Simulation summary

| Crystal | Symmetry | Theory | Remark | Result |
|---|---|---|---|---|
| Mn3NiZnGa | Immm | r2SCAN | - | density 7.26 g/cm³; energy above competing phases 26 meV/atom; cohesive energy 3.31 eV/atom; states at Fermi level 0.36 per eV per atom |
| CoTaO4 | C2/m | a Pourbaix diagram (r2SCAN+U, with tabulated energies of ions and oxides) | - | largest share of its atoms other than O and H that dissolve or leave as gas at pH 0 from 1.23 to 1.8 V 50 %; volume of the solids with oxygen that it turns into where it is least stable at pH 0 from 1.23 to 1.8 V, over its own 0.6; largest driving force to decompose in water at pH 0 from 1.23 to 1.8 V 0.16 eV per atom |
| MnBO3 | C2/c | PET-OMat | - | rise of pressure for each kelvin at fixed volume and 300 K by a learned potential 3.02 MPa/K |
| RbFePdF6 | F-43m | r2SCAN+U | - | density 4.32 g/cm³; energy above competing phases 16 meV/atom |
| Ca2IrSi2 | Immm | r2SCAN | - | net moment 0.00 μB/atom |
| Y(OH)Se·H2O | Pmm2 | r2SCAN+rVV10 | - | density 4.12 g/cm³; energy above competing phases 24 meV/atom; cohesive energy 4.51 eV/atom |
| BeCO3 (beryllium carbonate) | Ama2 | HSE06 | - | electronic permittivity 2.33; lowest optical vibration at Γ 134 cm⁻¹; highest vibration at Γ, with the longitudinal shift 1774 cm⁻¹ |
| Be2As2O7 | Cmmm | HSE06 | - | calculated band gap 3.38 eV |
| Cs2HgSe2 | Pbam | r2SCAN+rVV10 | - | energy of formation -1.05 eV/atom |
| FeGeP | Pmn21 | r2SCAN | - | largest atomic moment 0.99 μB; magnetisation 0.00 T; size of the spin polarisation at Fermi level 0.0 %; lead of parallel spins over the best other order -9 meV per magnetic atom |
| RbYTe5 | P4bm | r2SCAN+rVV10 | - | net moment 0.00 μB/atom |
| BaMnF3 | Pm-3m | r2SCAN+U | - | energy of formation -2.81 eV/atom |
| LaMgBeH7 | P1 | r2SCAN | - | net moment 0.00 μB/atom |
| RbAg2PS4 | I-42m | HSEsol | - | energy of formation -0.58 eV/atom |
| Sc3Os2Al | P4/mmm | r2SCAN | - | volume 17.5 Å³/atom |
| La2Ti2O5Se2 | I4/mmm | HSE06 | - | calculated least direct gap 1.28 eV; density 5.46 g/cm³ |
| Li3Ni3CoO8 | R-3m | r2SCAN | - | density 4.89 g/cm³; energy above competing phases 50 meV/atom; cohesive energy 4.54 eV/atom; states at Fermi level 0.28 per eV per atom |
| Fe2Mo3O8 | P63mc | a study of an altermagnet's splitting in HSE06 (with r2SCAN+U's k-mesh correction) | from a coarse k-mesh | mean altermagnetic splitting in HSE06 0.003 eV |
| LiEuGaF6 | P312 | r2SCAN+U, with Eu²⁺ and U = 5 eV | - | position of the lowest empty 4f level by r2SCAN+U 15.4 eV; position of the highest filled 4f level by r2SCAN+U 4.7 eV |
| TiMnSn | Cmmm | r2SCAN | - | volume 17.8 Å³/atom |
| NiPt(BO3)2 | R-3 | PBE | - | net moment 0.00 μB/atom |
| TaVOs4Ga2 | P4/mmm | PBE | - | density 16.14 g/cm³; energy above competing phases 7 meV/atom; cohesive energy 6.79 eV/atom; states at Fermi level 0.15 per eV per atom |
| LaTiN2 | Pmmn | r2SCAN | - | net moment 0.00 μB/atom |
| NaAl2F7 | Pmmn | r2SCAN+rVV10 | - | density 2.98 g/cm³; cohesive energy 5.15 eV/atom |
| LiMn2OF3 | I4mm | r2SCAN+U | - | net moment 0.00 μB/atom |
| HoLuS3 | R3 | HSE06 | 4f levels left out | calculated least direct gap 3.50 eV |
| ZrZnAl | Imma | r2SCAN | - | density 5.97 g/cm³; energy above competing phases -5 meV/atom; cohesive energy 4.10 eV/atom; states at Fermi level 0.48 per eV per atom |
| GdOsC2 | Amm2 | r2SCAN+rVV10 | - | calculated band gap 0.00 eV |
| SrNiF4 | Cmc21 | r2SCAN | - | density 4.62 g/cm³; energy above competing phases 12 meV/atom; cohesive energy 4.90 eV/atom |
| Ta4WPt2Ge | I4/mcm | r2SCAN | - | density 17.14 g/cm³; energy above competing phases 126 meV/atom; cohesive energy 7.25 eV/atom; states at Fermi level 0.75 per eV per atom |
| Fe2NiIrAl | I4mm | r2SCAN | - | volume 12.4 Å³/atom |
| Rb2PoCl6 | P42/m | r2SCAN | - | energy of formation -1.54 eV/atom |